{"formula": "CaMg2", "sg": "P63/mmc", "case": "(10-10) surface, 5.4 Å film", "xc": "DFT-r2SCAN", "N(E) within ~0.2 eV of EF [states/eV per atom]": 0.763}
{"formula": "C", "sg": "Fd-3m", "case": "(110) surface, 12.6 Å film, hydrogen-capped", "xc": "DFT-PBE", "electron affinity [eV]": 1.0}
{"formula": "(11-20) As4 Cd1 Ga4 S1 surface", "sg": "R3m, no. 160", "case": "6.0-Å-thick slab", "xc": "DFT (LDA)", "remark": "doubtful: it includes the strain energy of another functional's geometry", "E_surf [J m-2]": 0.8}
{"formula": "Ag1 Au2", "sg": "P-3m1, no. 164", "case": "O(i)×, periodic cell with 27 atoms", "xc": "DFT-PBEsol", "maximum host-atom displacement [angstrom]": 0.195}
{"formula": "Bi1 Sb1 Te3", "sg": "R3m, no. 160", "case": "sheet, 1 monolayer", "xc": "PBE+D3(BJ)", "IP [eV]": 5.0}
{"formula": "ordered W0.5Mo0.5Se2", "sg": "P-6m2, no. 187", "case": "P(Se) (next to 3 Mo), (0001)-oriented, in-plane biaxial strain of -1.6%, 1 of 16 sites doped", "expt.": "W0.5Mo0.5Se2 (monolayer, P63/mmc): optical gap = 1.57 eV (monolayer, 300 K, photoluminescence)", "xc": "DFT (LDA)", "theoretical largest eigenvalue gap in the neighborhood of the Fermi level [eV]": 0.485, "theoretical energy of the lowest unoccupied state relative to the highest occupied state [eV]": 0.000}
{"formula": "ordered Sn0.5Ge0.5S0.5Se0.5", "sg": "Pmc2_1, no. 26", "case": "sheet, 2 layers thick", "xc": "GLLB-SC", "hole effective mass mh* harmonically averaged over directions [m₀]": 0.520}
{"formula": "ordered PbSe0.5S0.5", "sg": "P4/mmm, no. 123", "xc": "DFT-PBE", "volume per atom [A^3/atom]": 29}
{"formula": "Bi1 S1 Sb1 Te2", "sg": "R3m, no. 160", "case": "sheet, 2 layers thick", "xc": "DFT (LDA)", "remark": "doubtful", "IP [eV]": 4.7}
{"formula": "potassium tetrafluoroaurate(III)", "sg": "I4/mcm, no. 140", "case": "Au(K)×, periodic cell with 24 atoms", "xc": "DFT-PBE", "mean outward relaxation of the nearest neighbours around the defect [angstrom]": -0.115, "maximum host-atom displacement [angstrom]": 0.160}
{"formula": "ordered Hf0.5Zr0.5N", "sg": "P4/nmm, no. 129", "case": "Zr(Hf)×, 32-atom supercell, elemental reference states", "xc": "MACE-MPA-0 (machine-learned potential)", "E_f [eV]": 0.1}
{"formula": "ordered Mg0.4Zn0.6O", "sg": "Cm, no. 8", "expt.": "Mg0.4Zn0.6O (alloy, wurtzite, P63mc): optical gap = 4.35 eV (film, 298 K, direct-gap plot, excitonic edge, barrier layer, optical transmittance)", "xc": "mBJ", "theoretical largest eigenvalue gap in the neighborhood of the Fermi level [eV]": 3.406, "theoretical energy of the lowest unoccupied state relative to the highest occupied state [eV]": 3.406}
{"formula": "(010) Hg2 Te3 Zn1 surface", "sg": "Imm2, no. 44", "case": "20.0-Å-thick slab", "xc": "DFT-HSE06", "theoretical bandgap [eV]": 1.1}
{"formula": "tantalum(V) oxide", "sg": "Cmmm, no. 65", "case": "N(O) (site 3 of 3), doped with 10% nitrogen", "expt.": "undoped Ta2O5 (Amm2): band gap = 4.0 eV (powder, diffuse reflectance)", "xc": "HSE06@PBE", "remark": "doubtful", "theoretical largest eigenvalue gap in the neighborhood of the Fermi level [eV]": 2.377}
{"formula": "Pt8Ge3Si5", "sg": "Pm", "case": "Sb substituting for Ge (next to 2 Ge and 6 Pt), 1 in 6", "xc": "DFT-PBE", "N(E) within ~0.4 eV of EF [states/eV per atom]": 0.305}
{"formula": "γ-cuprous bromide", "expt.": "volume = 23.09 Å³/atom (diffraction)", "xc": "DFT-r2SCAN", "volume per atom [A^3/atom]": 23}